Simulation summary

LaRuP (P4/nmm) by PBEsol (remark: without LO-TO splitting) → maximum zone-center phonon frequency (no LO-TO splitting) 356 cm-1
cubic MgRuPdIn (F-43m), -2.4% biaxial strain in the (111) plane, other dimensions held by r²SCAN (remark: without LO-TO splitting) → maximum zone-center phonon frequency (no LO-TO splitting) 307 cm-1
trigonal In₄B₂As₃Sb₃ (P3m1) by PET-MAD-S 1.6 (machine-learned potential) (remark: without LO-TO splitting) → maximum zone-center phonon frequency (no LO-TO splitting) 644 cm-1
InAl3P2Sb2 (R3m) by PET-OMAD-S (machine-learned potential) (remark: without LO-TO splitting) → maximum zone-center phonon frequency (no LO-TO splitting) 418 cm-1
cubic Mg₄ZnCd₃Hg₄ (P-43m), on the lattice of Mg4ZnCd3In4 by r²SCAN (remark: without LO-TO splitting) → maximum zone-center phonon frequency (no LO-TO splitting) 204 cm-1
tetragonal AgCd₂InS₄ (I-42m), at 6 GPa by r²SCAN (remark: without LO-TO splitting) → maximum zone-center phonon frequency (no LO-TO splitting) 345 cm-1
CsK2InCl6 (R3), +2% biaxial strain in the (0001) plane, other dimensions held by PBEsol (remark: without LO-TO splitting) → maximum zone-center phonon frequency (no LO-TO splitting) 254 cm-1
orthorhombic OsAsSb (Pmn2₁) by PBEsol (remark: without LO-TO splitting) → maximum zone-center phonon frequency (no LO-TO splitting) 289 cm-1
tetragonal TaVCu₆Zn₄ (I4/mmm), at 20 GPa by r²SCAN (remark: without LO-TO splitting) → maximum zone-center phonon frequency (no LO-TO splitting) 327 cm-1
tetragonal Zr₂ZnIn (I4/mmm) by MACE-MPA-0 (machine-learned potential) (remark: without LO-TO splitting) → maximum zone-center phonon frequency (no LO-TO splitting) 184 cm-1
rhombohedral Zn₂Mg₂SeTe₃ (R3m), +2% uniaxial strain along [11-20], other dimensions held by r²SCAN (remark: without LO-TO splitting) → maximum zone-center phonon frequency (no LO-TO splitting) 285 cm-1
Sr2Cu2Al (Immm) by HSE06 (remark: without LO-TO splitting) → maximum zone-center phonon frequency (no LO-TO splitting) 277 cm-1
rhombohedral LaNi₂Si (R-3m) by r²SCAN (remark: without LO-TO splitting) → maximum zone-center phonon frequency (no LO-TO splitting) 371 cm-1
tetragonal CeCoGe₃ (I4mm), +0.5% uniaxial strain along [100] by PET-OMat-S (machine-learned potential) (remark: without LO-TO splitting) → maximum zone-center phonon frequency (no LO-TO splitting) 294 cm-1
NbMnRuIr (F-43m), -0.5% biaxial strain in the (111) plane by r²SCAN (remark: without LO-TO splitting) → maximum zone-center phonon frequency (no LO-TO splitting) 239 cm-1
rhombohedral Sc₂In₂S (R-3m), -0.5% uniaxial strain along [11-20] by PET-MAD-S 1.6 (machine-learned potential) (remark: without LO-TO splitting) → maximum zone-center phonon frequency (no LO-TO splitting) 353 cm-1
MgRhGa (P-62m) by PBEsol (remark: without LO-TO splitting) → maximum zone-center phonon frequency (no LO-TO splitting) 253 cm-1
orthorhombic CaLaRhNi (Amm2) by r²SCAN (remark: without LO-TO splitting) → maximum zone-center phonon frequency (no LO-TO splitting) 199 cm-1
orthorhombic Cu₂GeS₂Se (Imm2), -1% biaxial strain in the (001) plane by PBEsol (remark: without LO-TO splitting) → maximum zone-center phonon frequency (no LO-TO splitting) 383 cm-1
L10 FePt (P4/mmm), +3% uniaxial strain along [100] by HSE12s (remark: without LO-TO splitting) → maximum zone-center phonon frequency (no LO-TO splitting) 212 cm-1
orthorhombic Ti₂HfSn (Cmcm) by PET-OMat-S (machine-learned potential) (remark: without LO-TO splitting) → maximum zone-center phonon frequency (no LO-TO splitting) 256 cm-1
trigonal CsLiGeF₆ (P312) by r2SCAN+D3(BJ)-ATM (remark: without LO-TO splitting) → maximum zone-center phonon frequency (no LO-TO splitting) 610 cm-1
L12 Au₃Cu, +2% biaxial strain in the (110) plane, other dimensions held by PET-MAD-S 1.6 (machine-learned potential) (remark: without LO-TO splitting) → maximum zone-center phonon frequency (no LO-TO splitting) 138 cm-1
CuGeF6 (P-1), -1.5% biaxial strain in the (001) plane by SevenNet-0 (machine-learned potential) (remark: without LO-TO splitting) → maximum zone-center phonon frequency (no LO-TO splitting) 587 cm-1
3R-NbS2 (R3m) by GFN1-xTB (tight binding) (remark: doubtful: it relaxed to a cell whose proportions differ from the given one's by over 8%; without LO-TO splitting) → maximum zone-center phonon frequency (no LO-TO splitting) 344 cm-1; vs experimental value: highest zone-centre phonon = 450 cm⁻¹ (3-layer polytype, Raman spectroscopy)
cubic TiTaCr₄ (F-43m) by PBEsol (remark: without LO-TO splitting) → maximum zone-center phonon frequency (no LO-TO splitting) 429 cm-1
scheelite scandium orthovanadate, -1% biaxial strain in the (110) plane by PBEsol (remark: without LO-TO splitting) → maximum zone-center phonon frequency (no LO-TO splitting) 832 cm-1; vs experimental value: unstrained ScVO4 (I41/a): highest zone-centre phonon = 826.1 cm⁻¹ (powder, Raman)
rhombohedral Cd₂Zn₃STe₄ (R3m) by Stillinger-Weber (force field) (remark: without LO-TO splitting) → maximum zone-center phonon frequency (no LO-TO splitting) 387 cm-1
ZrHfC2 (R3m) by PBEsol (remark: without LO-TO splitting) → maximum zone-center phonon frequency (no LO-TO splitting) 669 cm-1
hexagonal Si₃P₄ (P6₃/m) by PET-OMat-S (machine-learned potential) (remark: without LO-TO splitting) → maximum zone-center phonon frequency (no LO-TO splitting) 520 cm-1; vs experimental value: Si3P4 (P-43m): highest zone-centre phonon = 494 cm⁻¹ (nanostructure, infrared absorption)
orthorhombic SnGeSe₄ (Cmmm) by HSE06 (remark: without LO-TO splitting) → maximum zone-center phonon frequency (no LO-TO splitting) 253 cm-1
Nb3Ru4Ir (I4/mmm) by HSE06 (remark: without LO-TO splitting) → maximum zone-center phonon frequency (no LO-TO splitting) 214 cm-1